Ba2YInSe5 (space group Cmc21) by B3LYP → volume 32.2 Å³/atom; vs expt.: volume 29.37 Å³/atom (153 K, diffraction)
β-K₂SO₄ by rev-vdW-DF2 → volume 15.4 Å³/atom; vs expt.: volume 15.22 Å³/atom (100 K, diffraction)